Hf₂N₃Y₂ [C2/m] was studied in r2SCAN meta-GGA, where its net magnetization equals 0.00 μB per atom.
Bi₅Li₃NiSr [C2/m] was studied in r2SCAN+rVV10, where its net magnetization equals 0.00 μB per atom.
Within r2SCAN+rVV10, AsRuTe [P2₁/c] is found to have a cell volume per atom of 19.7 A^3/atom.
wurtzite AlN(213̄0) [P6₃mc] was studied in r2SCAN meta-GGA, where its surface energy per unit area equals 2.53 J m-2.
The (11-1) surface of Ca2CrRe2O12 [C2/c] (no spin) was studied in r2SCAN meta-GGA, where its ionization potential equals 7.88 eV.
F₁₀H₅Li₄Mg₄Rb₃ [Amm2] was studied in r2SCAN+rVV10, where its cell volume per atom equals 11.4 A^3/atom.
GaS [Pnma] was studied in r2SCAN meta-GGA, where its shear modulus equals 23 GPa and its Young's modulus E equals 53 GPa.
Within Boltzmann equation in PET-MAD, on a structure that the potential relaxed and DFT didn't, Mg₁₃S₆Se₇ [R3̄] (temperature: 300) is found to have a 4ph share of the total scattering rate of heat-carrying phonons at room temperature (phonon BTE with an ML potential) of 5.8 %, a phonon mean-free-path at a normalised accumulated thermal conductivity of 0.5 at room temperature (Peierls–Boltzmann equation, ML interatomic potential) of 27.6 nm, a lattice thermal conductivity along the a axis at room temperature from the Boltzmann transport equation with a machine learning interatomic potential of 2.67 W/(m·K), a lattice thermal conductivity κb at room temperature from BTE calculations with an ML potential of 2.67 W/(m·K) and a MLIP-based BTE lattice thermal conductivity along c at room temperature of 3.09 W/(m·K).
Within r2SCAN meta-GGA, TiNiPd2 [Cmcm] is found to have a net magnetization of 0.00 μB per atom.
Within Boltzmann equation in r2SCAN+U, CuPd4O5 [C2/c] (temperature: 300) is found to have an average phonon linewidth-to-frequency ratio at room temperature from the Boltzmann transport equation with r2SCAN+U of 0.43 % and an off-diagonal share of the phonon thermal conductivity at room temperature in an r2SCAN+U BTE calculation of 0.79 %.
Within r2SCAN with the coupling to phonons, AsSc₆Se₅ [C2/m] is found to have a r2SCAN Sommerfeld coefficient of 19.90 mJ/(mol K²).
Within HSE06+D3, MoNbS₆Tc [P1] is found to have a calculated Eg of 1.15 eV.
Within AMSET without the carriers' screening of phonons (r2SCAN's bands fitted to HSE06's, with spin-orbit coupling), BaBiKO₇U [Ama2] is found to have a polar optical phonon (POP) fraction of intrinsic electron scattering at 900 K of 99 %, an AMSET peak σS² along the most favourable axis divided by σS² along the least favourable axis at equal n-type doping and 900 K of 3.6, a maximum n-type power factor along the best axis at 900 K (AMSET) of 2.0 μW/(cm K²), a σ (AMSET, ne = 10¹⁹ cm⁻³, T = 900 K) of 2 S/cm and an electron mobility at n = 10¹⁹ cm⁻³ and 900 K (AMSET) of 1 cm² V⁻¹ s⁻¹.
FeMgO₇P₂ [P1̄] was studied in r2SCAN+U, where its B0 equals 114 GPa.
As₂SeTe₂ [R3̄m] (temperature: 900, bands: hse06, carriers: electrons, doping: 19) was studied in strained cells' stresses (r2SCAN+rVV10), where its longitudinal (P-wave) modulus fed into AMSET equals 67 GPa.
CsDyS₂ [R3̄m] was studied in r2SCAN+rVV10, where its shear modulus equals 29 GPa and its Young's modulus E equals 73 GPa.
Within r2SCAN+rVV10, cubic perovskite BaO₃Ti is found to have a shear modulus of 122 GPa and a Young's modulus E of 301 GPa. When BaO3Ti (Pm-3m) is measured, the Young's modulus is 120 GPa (cubic, ceramic, above Tc). When BaO3Ti (tetragonal, P4mm) is measured, the shear modulus is 67 GPa (polycrystal, 293 K).
Ba₇Bi₈O₂₄(101̄1) [R32] was studied in r2SCAN+rVV10, where its surface energy per unit area equals 0.78 J m-2.
Mo₃O₈TaZn(101̄) [P2₁] was studied in r2SCAN+U, where its ionization potential equals 4.88 eV.
Within r2SCAN meta-GGA, V6CoSi [Pm-3] is found to have a shear modulus of 102 GPa and a Young's modulus E of 263 GPa.
Be₂NiV [Fm3̄m] was studied in GGA-PBEsol, where its largest atomic magnetic moment equals 0.89 Bohr magnetons, its spontaneous magnetization equals 0.39 T, its magnitude of the spin polarisation of the Fermi-level density of states equals 78 % and its E(lowest non-FM order) − E(FM) equals 52 meV per magnetic atom.
Within HSE06 hybrid DFT, hexagonal La2O3 [P-3m1] is found to have a net magnetization of 0.00 μB per atom.
O₃Rb₂Sn₂ [I2₁3] was studied in r2SCAN+rVV10, where its cell volume per atom equals 22.5 A^3/atom. As measured, O3Rb2Sn2 (R-3m) has a volume of 23.07 Å³/atom (diffraction).
Within r2SCAN meta-GGA, Cu₃Mg [P6₃/mmc] is found to have a formation energy of -0.04 eV/atom.